Calculated properties

| crystal | space group | system | functional | remark | result | experimental value |
|---|---|---|---|---|---|---|
| BiTlSSe | C2/m | - | SevenNet-l3i5 (machine-learned potential) | without LO-TO splitting | ω_max(Γ) 203 cm⁻¹ | - |
| orthorhombic germanium(II) sulfide | Pnma | two-dimensional structure, 3 layers | rev-vdW-DF2 | - | electron affinity χ 3.78 eV | GeS (Pnma): electron affinity = 4.11 eV (photoemission ionisation energy minus band gap) |
| Ti2CO2 | I-4m2 | two-dimensional structure, 1 layer | LDA | - | electron affinity χ 6.11 eV | - |
| theta-Al2Cu | I4/mcm | (101) surface, 9.4 Å film | WC | - | E_vac − EF 4.57 eV | - |